With MVS, we obtain for V3Mn4Si (R-3m, rhombohedral) (+2% uniaxial strain parallel to [1-100]) (remark: doubtful) a magnetization M of 0.50 μB per atom.
Calculations on BaIrGeO6 (P312, trigonal) (biaxial ε∥ = +2%, (0001) plane) with N12 yield a volume of 14.7 A^3/atom.
With DFT-r2SCAN, we obtain for Au4In3Sb (Fmmm, orthorhombic) a cell length a of 8.032 Å, a unit-cell parameter b of 8.060 Å, a length of lattice vector c of 11.36 Å, a crystal density of 11.33 g/cc and a mean nearest-neighbour distance of 2.828 Å.
With TM, we obtain for PbCd3S4 (Pm) (+0.75% biaxial strain in the (001) plane) (remark: doubtful: it relaxed to a cell whose proportions differ from the given one's by over 8%) a reciprocal of the direction-averaged inverse hole effective mass of 0.979 m0, a strain-induced change in total energy of 0.584 meV atom⁻¹ and a mean in-plane stress σ∥ (positive = tensile) of 0.558 GPa.
Calculations on C12H16Cl2CuN4O8 (P-1, triclinic) with SCAN+rVV10 yield a magnetization M of 0.02 μB per atom.
With DFT-HSE06, we obtain for Zr2V3Cr (R-3m, rhombohedral) a density of states within about 0.2 eV of the Fermi energy of 0.608 states/eV per atom.
Calculations on ordered Cd0.25Hg0.5Zn0.25S (Ama2, orthorhombic) with optB88-vdW yield an effective mass of electrons of 0.05 m0.
With DFT-r2SCAN, we obtain for delafossite AgScO2 (R-3m, rhombohedral) an E_form of -2.51 eV/atom.
In experiments on unstrained Ru (P63/mmc), the volume is 13.57 Å³/atom (diffraction). With EAM (force field), we obtain for ruthenium metal (+0.75% uniaxial strain parallel to [11-20]) a volume of 13.7 A^3/atom.
With PET-OMat-S (machine-learned potential), we obtain for Gd2Ag2In (P4/mbm, tetragonal) a volume of 25.2 A^3/atom.
Calculations on Lu4AlSiNO8 (P21/c, monoclinic) with DFT-r2SCAN yield a volume of 12.8 A^3/atom.
With AM05, we obtain for NbCu2Al (P4/mmm, tetragonal) (remark: doubtful) a density of states within about 0.2 eV of the Fermi energy of 0.536 states/eV per atom and an average electron speed at the Fermi level of 5.423 10⁵ m/s.
Calculations on Zn4SbP3Cl4 (Cm) with rev-vdW-DF2 yield an effective mass of electrons of 0.29 m0.
With DFT-PBEsol, we obtain for CaMn2Sb2 (P-3m1, trigonal) (biaxial ε∥ = +1%, (0001) plane) (remark: not the ground state) a magnetization M of 1.22 μB per atom.
With DFT-r2SCAN, we obtain for VCo3 (Pm-3m) (+0.8% biaxial strain in the (001) plane) a density of states within about 0.2 eV of the Fermi energy of 0.673 states/eV per atom, an average electron speed at the Fermi level of 3.047 10⁵ m/s, a strain-induced change in total energy of 1.877 meV atom⁻¹ and a mean in-plane stress σ∥ (positive = tensile) of 3.535 GPa.
With DFT-HSE06, we obtain for Ti5Cu3 (P4/mmm, tetragonal) a calculated band gap of 0.00 eV.